- CoFeNi (Imm2, no. 44): MEAM (force field) volume 11 Å³ per atom
- MgSe$_{8}$Y$_{4}$Zn (F$\bar{4}$3m, no. 216), at 2 GPa: PBE0@PBE calculated smallest direct gap 2.227 eV
- AuI$_{6}$Na$_{2}$Y (Fm$\bar{3}$m, no. 225): revPBE energy of formation -1.1 eV per atom
- chalcopyrite P$_{2}$SnZn (I$\bar{4}$2d, no. 122): DFT-PBEsol density 4.580 g/cm³, mean distance to the nearest neighbour 2.401 Å, lattice constant a 5.624 Å, lattice constant c 11.28 Å, mean distance from the P site to its 4 nearest neighbours 2.440 Å [observed: density 4.53 g/cm³ (chalcopyrite, from lattice constants), a = 5.65, c = 11.3 Å (chalcopyrite, 298 K)]
- CoNiSi$_{2}$ (P2$_{1}$, no. 4), +2% [001] uniaxial strain: DFT (LDA) density of states within about 0.2 eV of the Fermi level 0.409 states/eV per atom, energy relative to the unstrained cell 2.771 meV/atom, uniaxial stress, positive in tension 4.252 GPa
- TaMn2 (P63/mmc): revTPSS (remark: doubtful) net moment 0.4 μB per atom
- Al$_{2}$B$_{3}$N$_{3}$P$_{2}$ (Cm, no. 8): HSE03 calculated smallest direct gap 2.193 eV
- Heusler AgAuZn$_{2}$: DFT (r2SCAN) volume 15 Å³ per atom [observed: volume 15.60 Å³/atom (diffraction)]
- ordered Ga$_{0.875}$Al$_{0.125}$Bi (P$\bar{4}$m2, no. 115): PET-OMat-S (machine-learned potential) elastic constant C44 24.44 GPa
- WSeTe (P63mc), -1.5% biaxial strain in the (0001) plane: PBE+D3(BJ) lattice constant a 3.336 Å, lattice constant c 13.32 Å, density 10.10 g/cm³, mean distance to the nearest neighbour 2.594 Å, shortest distance from Te to its first shell of neighbours 2.711 Å, longest distance from Te to its first shell of neighbours 2.711 Å
- F$_{4}$NaP (Cmcm, no. 63), at the lattice parameters of NaBF$_{4}$: DFT-PBEsol mean distance to the nearest neighbour 1.673 Å, mean distance from the P site to its 4 nearest neighbours 1.635 Å
- HfTa$_{3}$ (Cmmm, no. 65), -3% [001] uniaxial strain: WC density of states within about 0.2 eV of the Fermi level 1.480 states/eV per atom